| Formula | Symmetry | Functional | Bulk modulus in the Reuss approximation at T = 300 K from the r2SCAN meta-GGA [GPa] | measured |
|---|---|---|---|---|
| Sc$_4$C$_3$ | I$\bar{4}$3d | r²SCAN, Reuss's bound at 300 K | 113.0 | bulk modulus = 157 GPa |